Calculated properties

The (100) surface of Ga5P4Sb (Imm2) (6.0 Å film) was studied in PBEsol, where its valence band maximum below the vacuum level equals 5.2 eV.
Within r2SCAN, cubic CoCs₃F₆(110) (Fm3̄m, no. 225) (10.2 Å thick layer) (remark: not the ground state; doubtful: the run may have ended in a false, metastable or unconverged electronic or spin state) is found to have a valence band maximum below the vacuum level of 4.9 eV.
Within MS2, wurtzite magnesium oxide(101̄0) (5.7 Å thick layer) is found to have a valence band maximum below the vacuum level of 5.6 eV. In the lab, MgO (Fm-3m) shows an ionisation energy of 6.7 eV (MIES).
Within r2SCAN, trigonal ZnMgSSe(112̄0) (P3m1, no. 156) (12.1 Å thick layer) is found to have a valence band maximum below the vacuum level of 6.3 eV.
A 2D sheet of rhombohedral boron nitride (3L) was studied in r2SCAN (remark: doubtful), where its valence band maximum below the vacuum level equals 5.9 eV.
Within PBEsol, rhombohedral Ga₅PAs₄(112̄0) (R3m, no. 160) (6.0 Å thick layer) is found to have a valence band maximum below the vacuum level of 5.1 eV.
The (010) surface of Li2GaAlO4 (C2/m) (5.8 Å film) was studied in HSE06@PBE, where its valence band maximum below the vacuum level equals 7.6 eV.
Within PBE, monoclinic GeSiN₂O(100) (P2₁, no. 4) (14.5 Å thick layer) is found to have a valence band maximum below the vacuum level of 6.8 eV.
tetragonal AlIn₄P₅(100) (I4̄, no. 82) (18.5 Å thick layer) was studied in HSE06@PBE, where its valence band maximum below the vacuum level equals 4.7 eV.
A 2D sheet of Pt₂Pd₂Te₃SeS₄ was studied in RPBE (remark: doubtful), where its valence band maximum below the vacuum level equals 4.7 eV.
rhombohedral ZnMgO₂(101̄0) (R3̄m, no. 166) (4.4 Å thick layer) was studied in PBE+D3(BJ), where its valence band maximum below the vacuum level equals 4.1 eV.
monoclinic Zn₅S₄Se(010) (Cm, no. 8) (3.8 Å thick layer) was studied in PBE, where its valence band maximum below the vacuum level equals 6.0 eV.
Within PBE, trigonal Mg₂PCl(112̄0) (P3m1, no. 156) (9.9 Å thick layer) is found to have a valence band maximum below the vacuum level of 5.0 eV.
A 2D sheet of monoclinic SnZrS₄ (P2/m, no. 10) (2L) was studied in PBE+D3(BJ), where its valence band maximum below the vacuum level equals 6.6 eV.
Within PBE, hexagonal Na₆SbBi(112̄0) (P6̄m2, no. 187) (10.9 Å thick layer) is found to have a valence band maximum below the vacuum level of 3.4 eV.
Within optB86b-vdW, B-tantalum pentoxide(001) (8.0 Å thick layer) is found to have a valence band maximum below the vacuum level of 8.5 eV.
rutile-type zirconia(100) (P4₂/mnm, no. 136) (4.9 Å thick layer) was studied in HSE06@PBE, where its valence band maximum below the vacuum level equals 8.8 eV.
Within LDA, alpha-cristobalite silica(001) (P4₁2₁2, no. 92) (5.2 Å thick layer) is found to have a valence band maximum below the vacuum level of 7.9 eV. Experiment gives SiO2 (amorphous) an ionisation energy of 9.4 eV.
monoclinic gallium(III) sulfide(010) (Cc, no. 9) (9.5 Å thick layer) was studied in LDA, where its valence band maximum below the vacuum level equals 6.3 eV.
The (110) surface of zinc-blende CdSe (F-43m) (10.8 Å film) was studied in PBE0@PBE, where its valence band maximum below the vacuum level equals 6.6 eV. In experiments on CdSe (wurtzite, P63mc), the ionisation energy is 6.62 eV ((110) face, photothreshold).
Within HSE06@PBE, CuPt-ordered AlGaAs₂(112̄0) (8.0 Å thick layer) is found to have a valence band maximum below the vacuum level of 5.5 eV.
Within vdW-DF-cx, antifluorite lithium oxide(110) (13.1 Å thick layer) is found to have a valence band maximum below the vacuum level of 4.7 eV.
Tellurium on the sulfur site in a sheet of WS₂ (tungsten disulfide) (1/24 substitution) was studied in PW91 (remark: doubtful), where its valence band maximum below the vacuum level equals 5.7 eV.
Within PBE, a sheet of Al5InSe4S2 (remark: doubtful) is found to have a valence band maximum below the vacuum level of 5.7 eV.
Within PBEsol+D3, silicon on a lattice site in a sheet of C (carbon) (1/32 substitution) (remark: doubtful) is found to have a valence band maximum below the vacuum level of 4.3 eV.
wurtzite aluminum arsenide(101̄0) (17.4 Å thick layer) was studied in WC, where its valence band maximum below the vacuum level equals 5.3 eV. As measured, AlAs (F-43m) has an ionisation energy of 6 eV.
tetragonal BSbO₄(100) (I4̄, no. 82) (9.6 Å thick layer) was studied in r2SCAN, where its valence band maximum below the vacuum level equals 6.9 eV.
A 2D sheet of trigonal MoSTe (P3̄m1, no. 164) (1-layer) was studied in vdW-DF-cx (remark: doubtful), where its valence band maximum below the vacuum level equals 4.4 eV.
wurtzite cadmium telluride(101̄0) (P6₃mc, no. 186) (15.9 Å thick layer) was studied in r2SCAN+D4, where its valence band maximum below the vacuum level equals 5.5 eV. Measurements on CdTe (F-43m) find an ionisation energy of 5.78 eV.
rutile tin dioxide(100) (11.9 Å thick layer) was studied in HSE06@PBE, where its valence band maximum below the vacuum level equals 9.3 eV. Experiment gives SnO2 (rutile, P42/mnm) an ionisation energy of 8.5 eV.
Within r2SCAN, rhombohedral SnGe₃(112̄0) (R3m, no. 160) (H-passivated thin film, t = 12.7 Å) is found to have a valence band maximum below the vacuum level of 4.5 eV.
zinc-blende gallium nitride(110) (F4̄3m, no. 216) (4.8 Å thick layer) was studied in PBEsol, where its valence band maximum below the vacuum level equals 5.6 eV. Experimentally, GaN (P63mc) has an ionisation energy of 7.5 eV (p-type; sum of electron affinity and band gap).